DFT results

DFT-PBE predicts that CdZn$_{2}$SSe$_{2}$ (space group Cm, monoclinic) (-0.5% uniaxial strain along [100]) has a strain-induced change in total energy of 0.175 meV atom⁻¹ and an applied uniaxial stress (σ > 0 for tension) of -0.399 GPa.
DFT-PBE predicts that YMn4Ni (space group Cmcm) has a length of lattice vector a of 4.046 angstrom, a lattice parameter b of 14.93 angstrom and a lattice constant c of 6.336 angstrom.
SevenNet-0 (machine-learned potential) gives Fe$_{2}$Co$_{3}$Ni (space group Cm, monoclinic) (+1.5% biaxial strain in the (100) plane) an average volume per atom of 11.1 Å3/atom.
PET-OMat-S (machine-learned potential) gives ordered InP$_{0.25}$As$_{0.75}$ (space group Pmm2, orthorhombic) (+3.6% biaxial strain in the (001) plane, other dimensions held) a strain-induced change in total energy of 23.80 meV atom⁻¹ and a mean in-plane stress σ$_{∥}$ (positive = tensile) of 3.381 GPa.
PET-OMat-S (machine-learned potential) predicts that NbMoN$_{2}$ (space group P-3m1, trigonal) has an elastic modulus C$_{44}$ of 241.8 GPa.
DFT (LDA) predicts that ordered MgSe$_{0.75}$S$_{0.25}$ (space group Pm-3m, cubic) has a calculated minimum direct energy gap of 1.648 eV.
DFT-r2SCAN predicts that ZrGeO4 (space group P4/mmm) has an average volume per atom of 10.1 Å3/atom. Experiment gives ZrGeO4 (I41/a) a volume of 10.41 Å³/atom (diffraction).
LAK predicts that CoTe2 (space group P-3m1) (remark: doubtful: it includes the strain energy of another functional's geometry) has a relative energy E$_{rel}$ (reference: Pnnm structure) of -61.09 meV atom⁻¹.
DFT-HSE06 gives WMoSi4 (space group P2) (-1.5% biaxial strain in the (001) plane) (remark: doubtful: it includes the strain energy of another functional's geometry) a strain-induced change in total energy of 10.61 meV atom⁻¹.
CHGNet 0.3.0 (machine-learned potential) gives a sheet of indium monosulfide (-0.5% biaxial strain in its plane) a strain-induced change in total energy of 0.130 meV atom⁻¹ and an avg. in-plane σ$_{2D}$ (tension > 0) of -0.088 N/m.
DFT-r2SCAN gives Mo$_{2}$NbCN$_{2}$ (space group P3m1, trigonal) (on the lattice of Ta2NbCN2) an average DOS within approximately ±0.2 eV of the Fermi level of 0.334 states/eV per atom.
SevenNet-0 (machine-learned potential) gives Ba2HgAl2O6 (space group R-3m) an average volume per atom of 17.4 Å3/atom.
DFT-PBEsol gives Y$_{2}$Sc$_{2}$InN$_{5}$ (space group I4mm, tetragonal) (+2% biaxial strain in the (001) plane) a strain-induced change in total energy of 10.28 meV atom⁻¹ and a mean in-plane stress σ$_{∥}$ (positive = tensile) of 6.314 GPa.
rev-vdW-DF2 predicts that AlBP$_{2}$ (space group C2/m, monoclinic) has an average volume per atom of 15.1 Å3/atom.
SevenNet-0 (machine-learned potential) gives Ru$_{2}$CoNiSi$_{8}$ (space group R-3m, rhombohedral) a lowest optical phonon frequency at Γ (imaginary shown as negative) of 26.08 cm^-1.
DFT-r2SCAN predicts that zinc silicon nitride (space group R3m, rhombohedral) (at 5 GPa) has an average volume per atom of 10.2 Å3/atom.
LAK gives Mg$_{7}$S$_{6}$Se (space group Imm2, orthorhombic) a m$_{h}$* (harmonic average over directions) of 0.913 m_0.
PET-MAD-S 1.6 (machine-learned potential) predicts that rock-salt LaAs (space group Fm-3m) has a bulk modulus of 61 GPa. In experiments on it, the bulk modulus is 92 GPa.
DFT (LDA) predicts that ε-Cu$_{3}$Sn (space group Pmmn, orthorhombic) (-0.75% biaxial strain in the (001) plane) has a maximum first-shell Cu–neighbour separation r$_{max}$ of 2.979 angstrom and an ε$_{zz}$ (z normal to the (001) plane) of 1.108 %.
DFT-PBEsol predicts that Cu$_{4}$In (space group P-6m2, hexagonal) (on the lattice of Ag4In) has an average nearest-neighbor distance of 2.594 angstrom and a ⟨d⟩ from the Cu site to its 12 NNs of 2.841 angstrom.
HSE06@PBE gives In2Ga3Al3N8 (space group Pm) (Pm order with 60% unlike pairs) a calculated minimum direct energy gap of 2.225 eV.
DFT-PBEsol predicts that alpha-KHF2 (space group I4/mcm) (+1.5% uniaxial strain along [110], other dimensions held) (remark: without LO-TO splitting) has an ω$_{max}$(Γ) of 1638 cm^-1. Experimentally, unstrained KHF2 (I4/mcm) has a highest zone-centre phonon of 1450 cm⁻¹ (infrared absorption between 90 and 293 K).
DFT-PBE predicts that Ga4ScAlN6 (space group Cm) (-3.6% uniaxial strain along [001], other dimensions held) has an effective mass of electrons of 0.23 m_0.
DFT-PBE gives a sheet of Bi$_{2}$Te$_{2}$Se (+2.4% biaxial strain in its plane) an IP of 5.60 eV.
DFT-PBEsol predicts that Ni3Cu3InBi (space group Pm) (-0.5% biaxial strain in the (001) plane) has an average volume per atom of 13.6 Å3/atom.
DFT-PBE gives B1 zirconium nitride (+3% biaxial strain in the (001) plane, other dimensions held) (remark: without LO-TO splitting) an ω$_{max}$(Γ) of 465 cm^-1.
DFT-PBEsol predicts that silver indium selenide (space group P3m1, trigonal) has an elastic modulus C$_{33}$ of 73.87 GPa, an elastic modulus C$_{44}$ of 8.47 GPa, a Hill-averaged Poisson ratio of 0.408, a polycrystalline longitudinal sound velocity of 3.337 km/s, a transverse sound velocity v$_{t}$ of the polycrystalline aggregate of 1.318 km/s and a Debye temperature Θ$_{D}$ from the average sound velocity of 147.2 K. Experiment gives AgInSe2 (I-42d) a longitudinal speed of sound of 3.3 km/s (by ultrasonic resonance interference, on a polycrystal) and a transverse speed of sound of 1.51 km/s (by ultrasonic resonance interference, on a polycrystal). Experiment gives AgInSe2 (chalcopyrite, I-42d) a Debye temperature of 138 K (single crystal).
LAK gives Al4P3Sb (space group Cm) (+1.2% shear strain between [010] and [001]) (remark: doubtful) a m$_{h}$* (harmonic average over directions) of 0.313 m_0.
DFT-PBE gives Al3PAsSb (space group Cm) a calculated bandgap of 0.63 eV.
DFT-PBE predicts that Ga$_{5}$AlN$_{6}$ (space group Cm, monoclinic) has a length of lattice vector a of 16.64 angstrom, a lattice parameter b of 3.203 angstrom, a lattice constant c of 5.210 angstrom, a crystallographic density D$_{x}$ of 5.497 g/cm3, an average nearest-neighbor distance of 1.945 angstrom and a cell angle beta (conventional cell) of 90.03 degrees.
DFT-PBEsol predicts that GeHfO$_{4}$ (space group Cmmm, orthorhombic) has an effective mass of electrons of 0.34 m_0.
DFT-r2SCAN gives WGeSi (space group Cm, monoclinic) (+3% uniaxial strain along [010], other dimensions held) a calculated bandgap of 0.00 eV.